* mercury zinc sulfide (Hg2ZnS3) [I-4m2]: PET-OMat-S+D3(BJ) (machine-learned potential) lowest zone-centre optic mode frequency (negative when imaginary) 20.55 cm⁻¹
* simple cubic Sb, at 1 GPa: LDA V/N 28 Å³/atom [measured: Sb (Pm-3m) at ambient pressure: volume = 31.55 Å³/atom (diffraction)]
* WMoS2Se2 [P-6m2], -4.5% biaxial strain in the (0001) plane, other dimensions held: HSE06@PBE calculated direct band gap 1.793 eV [measured: WMoS2Se2 (alloy, P63/mmc): optical gap = 1.74 eV (nanostructure, UV-Vis absorbance)]
* Cl2FeH4O2 [C2/m]: PBEsol+U magnetic moment 0.4 Bohr magnetons per atom [measured: saturation moment per atom = 0.4722 μB (in a saturating field, 4 K, static-field magnetization)]
* Sb4SeTe5 [Cm], at 2 GPa: r²SCAN+D3(BJ) V/N 30 Å³/atom
* ordered Cd0.5Hg0.5I2 [P-4m2]: LDA V/N 38 Å³/atom
* ordered W0.75Mo0.25Ge0.25Si1.75 [Cm]: PBEsol ΔHf -0.4 eV/atom
* ordered WGe0.5Si0.5O4 [P3m1]: LDA average DOS within approximately ±0.4 eV of the Fermi level 0.264 states/eV per atom
* BaCaMgO6Te [F-43m]: PBE+D3(BJ) harmonic mean of the directional hole effective masses 1.120 m_0
* intermetallic TiW4 [C2/m]: EAM (force field) shear modulus (VRH average) 124.3 GPa, isotropic Young's modulus in the Voigt–Reuss–Hill (VRH) scheme 318.1 GPa, Hill-averaged Poisson ratio 0.280, polycrystalline longitudinal sound velocity 5.037 km s⁻¹, polycrystalline shear wave velocity 2.786 km s⁻¹, Debye temperature from elastic constants 364.9 K
* W2MoO9 [Cmmm]: PBEsol calculated direct band gap 0.924 eV
* intermetallic Ag3Cu9Sn4 [Pm], +4.5% axial strain in the [001] direction: SevenNet-l3i5 (machine-learned potential) total energy per atom referenced to zero strain 4.056 meV/atom, axial stress under uniaxial loading (tensile positive) 1.801 GPa